DFT results

beta-Mn2V2O7 (space group #12) (-2.4% (001) biaxial strain) was studied in MN15, where its volume per atom equals 12.4 Å³/atom. When unstrained Mn2V2O7 (C2/m) is measured, the volume is 12.85 Å³/atom (diffraction).
Within BEEF-vdW, PdPbI6 (space group #166) is found to have a DOS within ~0.2 eV of E_F of 0.540 states/eV per atom.